DFT results

an estimate of Ce³⁺'s light (r²SCAN+U ΔSCF and a learned potential's force constants, scaled to measurement) predicts that rhombohedral GdI3 (gadolinium iodide) (No. 148) has an estimated Ce³⁺ 5d→4f emission energy of 2.84 eV.
r²SCAN+rVV10 gives trigonal B1 Cd1 Hf1 (No. 164) a V/N of 15.5 A^3/atom.
r²SCAN gives trigonal Mo1 Ta1 Ti1 (No. 156) a V/N of 16.7 A^3/atom.
r²SCAN+rVV10 predicts that trigonal Cd1 P1 Pr1 Se1 (No. 156) (remark: 4f moments left out) has a magnetic moment per atom of 0.00 μB/atom.
r²SCAN+U gives monoclinic Fe11 O17 (No. 15) a magnetic moment per atom of 0.00 μB/atom.
r²SCAN predicts that monoclinic Ga1 Ir1 O12 W2 Y2 (No. 7) has a modulus of rigidity of 86 GPa and an E of 223 GPa.
r²SCAN predicts that rhombohedral Pt2 Sc1 Y2 (No. 148) has a magnetic moment per atom of 0.00 μB/atom.
r²SCAN+rVV10 predicts that monoclinic Ac3 O3 Tl1 (No. 12) has a calculated bandgap energy of 0.00 eV.
r²SCAN+rVV10 predicts that InMo3SeS2 (Pm) has a modulus of rigidity of 24 GPa and an E of 61 GPa.
r²SCAN predicts that Ta5Ni21Pt5Te10 (I4) has a mass density of 10.36 g/cc, an E_hull (compound itself excluded from the hull) of 14 meV atom⁻¹, a cohesive energy of 4.95 eV per atom and a total density of states (TDOS) at EF of 0.47 per eV per atom.
r²SCAN+rVV10 predicts that rhombohedral ordered Ge0.75Si0.25Te (No. 166) has a formation energy from the elements of -0.03 eV per atom.
r²SCAN predicts that monoclinic O3 Si1 Sn1 (No. 13) has a formation energy from the elements of -2.28 eV per atom.
r²SCAN+rVV10 predicts that monoclinic H6 N4 O13 (No. 5) has a V/N of 10.6 A^3/atom.
r²SCAN predicts that a (112) slab of tetragonal ZrSi (zirconium monosilicide) (No. 141) has a workfunction of 4.15 eV.
r²SCAN+rVV10 gives orthorhombic As2Te3 (arsenic telluride) (No. 62) a mass density of 5.83 g/cc, an E_hull (compound itself excluded from the hull) of 19 meV atom⁻¹ and a cohesive energy of 2.71 eV per atom. Measurements on As2Te3 (C2/m) find a cohesive energy of 2.64 eV per atom (heats of formation). Measurements on As2Te3 (monoclinic, C2/m) find a density of 6.25 g/cm³.
r²SCAN's harmonic phonons, and in part a learned potential's expansion of a structure that it relaxed and DFT didn't gives vaterite-type YBO3 (C2/c) a ΔEg(ZPR) with r²SCAN phonons of -726 meV, a band-gap shift ΔEg at 300 K from the static-lattice value, using r2SCAN phonons of -854 meV and a band gap temperature coefficient near 300 K (r2SCAN phonons) of -0.807 meV/K.
r²SCAN gives monoclinic Cr11 Se18 (No. 10) a formation energy from the elements of -0.72 eV per atom.
r²SCAN+rVV10 predicts that monoclinic In1 Ni1 Te4 (No. 10) has a V/N of 26.0 A^3/atom.
RPA, on RPBE's structures predicts that the (101) surface of Ir3Si (I4/mcm) (sites: 1) has a H2O adsorption energy (RPA) of -0.57 eV, a NH3 adsorption energy (RPA) of -1.13 eV and an E_ads(H2O) − E_ads(NH3) (RPA) of 0.56 eV.
r²SCAN gives Hg10Zn6MoO15(BO3) (P1) (remark: the magnetic order is undecided) a largest local moment of 0.16 Bohr magnetons and a saturation magnetization of 0.02 T.
r²SCAN gives body-centered cubic sodium a magnetic moment per atom of 0.00 μB/atom.
r²SCAN+rVV10 gives rhombohedral In5 Se7 (No. 148) a bulk modulus B of 41 GPa.
r²SCAN gives a neutral vacant Sc site in triclinic Cl1 La4 P1 S10 Sc4 (No. 1) (Sc-rich) a formation enthalpy of 6.07 eV.
r²SCAN+rVV10 gives orthorhombic Rb1 S3 Se1 Zr2 (No. 63) a bulk modulus B of 37 GPa.
r²SCAN+U predicts that ramsdellite MnO2 (Pnma) (element: O) has an E_f(V_O) at the surface of 1.30 eV.
r²SCANh gives monoclinic O10 P2 Ti1 W1 (No. 4) a calculated smallest direct gap of 1.53 eV, a mass density of 4.02 g/cc and an E_hull (compound itself excluded from the hull) of 31 meV atom⁻¹.
r²SCAN predicts that the orthorhombic Ge1 Pd3(110) surface (No. 62) has a surface energy of 1.40 J m-2.
r²SCAN predicts that rhombohedral ordered GeTe0.5Se0.5 (No. 160) has a V/N of 27.5 A^3/atom.
HSE predicts that Ho2Ti2O7 (Fd-3m) has a formation energy from the elements of -3.51 eV per atom.
r²SCAN+rVV10 predicts that the (211) surface of defect chalcopyrite CdAl2Se4 (I-4) has a surface energy of 0.69 J m-2.
HSE predicts that monoclinic Al5 Bi4 Ir3 O18 (No. 3) has a calculated smallest direct gap of 2.35 eV and a calculated E_gap with SO coupling of 1.77 eV.
r²SCAN predicts that the cubic Pd12 W1(310) surface (No. 204) has a workfunction of 4.93 eV.